DFT results

Crystal, Symmetry, Case, observed, Method, Remark, Result
GeSiN2O, Cm, "In substituting for Si, 1 in 6", -, vdW-DF-C09, -, calculated largest spacing between adjacent energy levels near the Fermi level 2.840 eV; calculated energy of the lowest unoccupied state relative to the highest occupied state 0.000 eV
Ge4Si, C2/m, "neutral Ge vacancy (site 1 of 4), 30-atom cell, Ge-rich", -, PET-OMat-S (machine-learned potential), -, defect formation enthalpy ΔHf 2.72 eV
Si2CGe, P3m1, "C_Si⁰ (3-fold site), 36-atom cell, chemical potentials of the pure elements", -, r2SCAN+D3(BJ), doubtful: it includes the strain energy of another functional's geometry, defect formation enthalpy ΔHf 5.00 eV
Zr2SSe2Te, -, two-dimensional structure, -, HSEsol, -, EA 4.91 eV
LiF, Fm-3m, "S substituting for F, 1 in 27", -, SevenNet-l3i5 (machine-learned potential), -, substitution energy E_sub 6.43 eV
TlBiSe2, R-3m, "neutral Bi interstitial, 28-atom cell, from the pure elements", -, DFT-PBE, -, defect formation enthalpy ΔHf 2.09 eV
Sc4Ga3AlN8, Cm, -, -, PET-MAD-S 1.6+D3(BJ) (machine-learned potential), -, compression modulus 239 GPa
InAlO3, R32, -, -, MACE-MPA-0+D3(BJ) (machine-learned potential), -, average volume per atom 10.7 Å³/atom
GaAl5As6, Pmm2, "Ge_As (site 3 of 4), 1-in-24 replacement", -, DFT (r2SCAN), -, "lattice parameter a 4.005 Å; lattice parameter b 12.03 Å; unit-cell parameter c 5.708 Å; ⟨dNN⟩ (dopant site, 4-fold coordination) 2.440 Å; volumetric strain based on volume per atom 0.192 %"
ordered PbS0.6Se0.4, Immm, -, -, DFT (r2SCAN), -, calculated electronic band gap 0.67 eV
Fe2Co, -, "film, in (010) orientation,, approx. thickness: 8 Å, orientation: {110} (parent cubic basis), substitution: Al for outermost Fe", -, DFT-PBEsol, -, net magnetic moment μ 1.16 μB/atom
Ru2Rh4CoPtAl8, I4mm, -, -, DFT (r2SCAN), doubtful: it includes the strain energy of another functional's geometry, "energy of mixing ΔE_mix (reference states: RuRh2CoAl4 and RuRh2PtAl4, both in space group P4mm) -13.62 meV atom⁻¹"
LiB4Ge, Pmmm, "Zn_Li, 1-in-4 replacement", -, PBE+D3, -, density of electronic states g(E) within roughly 0.4 eV on either side of the Fermi level 0.255 states/eV per atom
Mo3SeS5, -, "Br_S (site 1 of 3) in a sheet, with 20% bromine", -, hybrid DFT (HSE06), doubtful, net spin magnetic moment per cell 0.333 μB; maximum atom-resolved spin moment 0.069 μB
HfZrO4, Pmmn, "(010) surface, 3.6 Å film", -, HSE03, -, ionization potential (IP) 7.11 eV
tetradymite-type Bi2Se2Te, -, "two-dimensional structure, thickness 1 layer", -, DFT (LDA), -, EA 4.82 eV
Si5CGe4, R3m, -, -, MACE-MPA-0 (machine-learned potential), -, "C44 35.20 GPa; Hill-averaged Poisson ratio 0.294; theoretical Vickers hardness (Hv, empirical model) 5.692 GPa; longitudinal wave velocity of the polycrystalline aggregate 5.864 km s⁻¹; polycrystalline transverse sound velocity 3.166 km s⁻¹; Debye temperature from elastic constants 390.5 K"
zinc-blende cadmium sulfide, F-43m, "(1 1 0) face, 8.4 Å slab", "CdS (phase not stated): ionisation energy = 6.7 eV (single crystal, (110) face, 1x1 surface)", DFT (LDA), -, ionization potential (IP) 6.08 eV
LuAlO3 (LuAP), R3c, -, -, DFT-PBE, -, average volume per atom 10.4 Å³/atom
Li3InGa, R3m, "(11-20) surface, 6.9 Å film", -, DFT-PBEsol, -, work function Φ 3.92 eV
ordered GaP0.8Sb0.2, I-4m2, "(1 0 0) face, 7.9 Å slab", -, SevenNet-0 (machine-learned potential), -, specific surface energy 0.59 J/m²
Sr2TiNbO6, Fm-3m, -, -, DFT-PBEsol, -, average volume per atom 12.4 Å³/atom
ordered Si0.5Ge2.5N4, Cc, -, -, PBE0@PBE, -, calculated largest spacing between adjacent energy levels near the Fermi level 4.947 eV; calculated energy of the lowest unoccupied state relative to the highest occupied state 4.947 eV
SnSi2, P-3m1, "As_Si (next to 1 Si and 3 Sn), 1-in-16 replacement", -, DFT-PBE, -, "lattice parameter a 4.171 Å; unit-cell parameter c 10.12 Å; ⟨dNN⟩ (dopant site, 4-fold coordination) 2.620 Å; volumetric strain based on volume per atom 0.646 %"
ordered Mg0.5Zn0.5O, R-3m, "(10-10) face, 5.2 Å slab", -, MACE-MPA-0+D3(BJ) (machine-learned potential), -, specific surface energy 2.01 J/m²
cotunnite strontium fluoride, -, "(0 1 0) face, 5.7 Å slab", "SrF2 (Fm-3m): ionisation energy = 10.96 eV (printed as work function, Fermi energy plus half the gap)", DFT-PBEsol, -, ionization potential (IP) 7.42 eV
rock-salt tin selenide, -, -, "SnSe (Pnma): formation enthalpy = -83.27 kJ/mol, or -0.4315 eV/atom (298 K, Knudsen effusion mass spectrometry)", DFT-PBEsol, doubtful: it includes the strain energy of another functional's geometry, enthalpy of formation -0.44 eV per atom
β-silicon carbide, -, "(1 1 0) face, slab thickness 10.8 Å, H-passivated", "bulk SiC (cubic, F-43m): smallest direct gap = 6.0 eV (300 K)", HSE06@PBE, -, calculated lowest direct bandgap 2.839 eV
FeCoNi, I4mm, "(1 0 0) face, 4.9 Å slab", -, revPBE, -, density of electronic states g(E) within roughly 0.2 eV on either side of the Fermi level 1.178 states/eV per atom; spin polarization around the Fermi energy -70.21 %; maximum atom-resolved spin moment 2.904 μB
NiAs-type SnCu, -, -, -, DFT (r2SCAN), -, density of electronic states g(E) within roughly 0.4 eV on either side of the Fermi level 0.287 states/eV per atom
MgZn2O3, Imm2, "(0 1 0) face, 9.8 Å slab", "MgZn2O3 (alloy, P63mc): band gap = 3.99 eV (film, optical transmission)", DFT (r2SCAN), -, calculated lowest direct bandgap 2.292 eV
WGeSi, I4mm, "Ti substituting for W, 1 in 9", -, DFT-PBE, -, density of electronic states g(E) within roughly 0.4 eV on either side of the Fermi level 0.262 states/eV per atom